DFT results

PBEsol run on AgCu₂InS₄ [I4̄2m] finished: computed band gap = 0.00 eV
HSE06 run on LiHg₂TlSe₂S₂ [C2] finished: computed band gap = 1.04 eV
DSH run on Cs₂AgGaCl₆ [Fm3̄m] finished: computed band gap = 3.87 eV
B3PW91 run on Cs2SiF6 [Fm-3m] finished: computed band gap = 9.61 eV
vdW-DF run on t-ZrO₂, +1% biaxial strain in the (100) plane finished: computed band gap = 4.02 eV [experiment: unstrained ZrO2 (tetragonal, P42/nmc): band gap = 5.8 eV]
BEEF-vdW run on La2Pd2GeAs [P-6m2], at 4 GPa finished: computed band gap = 0.00 eV
PBEsol run on Sc₃Bi₂Se [Immm], on the lattice of Sc3Sb2Se finished: computed band gap = 0.00 eV
HSE06 run on BaScSiF [P4/nmm], -0.75% biaxial strain in the (100) plane (remark: doubtful: the k-points may have missed a band edge, or a crossing of bands) finished: computed band gap = 1.42 eV
r²SCAN run on In₄GaAsBi₄ [R3m], on the lattice of In4GaAsSb4 finished: computed band gap = 0.00 eV
HSE06 run on cubic perovskite CsMgCl3 [Pm-3m] finished: computed band gap = 5.51 eV [experiment: CsMgCl3 (P63/mmc): band gap = 8.5 eV]
HSE06 run on Rb₂CaMgF₆ [Fm3̄m], at 1.5 GPa finished: computed band gap = 9.25 eV
HSE06 run on Pb₂S₃ [R3̄m] finished: computed band gap = 0.00 eV
rVV10 run on D019 YMg₃ finished: computed band gap = 0.00 eV
rMS-RPBEl run on Zr₂TiPtSi₄ [Pm] finished: computed band gap = 0.00 eV
HSE06 run on BaBePH [P3m1] finished: computed band gap = 2.05 eV
PBEsol run on HfV3Ru4 [P4/mmm] finished: computed band gap = 0.00 eV